{"compound": "InAl2N3", "space_group": "P3m1", "system": "+3% biaxial strain in (0001), no Poisson relaxation", "method": "PET-MAD-S 1.6 (machine-learned potential)", "strain energy [meV/atom]": 27.80, "⟨σ∥⟩ (tension positive) [GPa]": 11.57}
{"compound": "OsO2", "space_group": "P42/mnm", "system": "+1% biaxial strain in the (001) plane", "method": "PET-OMAD-S (machine-learned potential)", "remark": "without LO-TO splitting", "highest-frequency Γ mode without LO–TO splitting [cm^-1]": 700, "measured": "unstrained OsO2 (P42/mnm): highest zone-centre phonon 726 cm⁻¹ (single crystal, polarized Raman)"}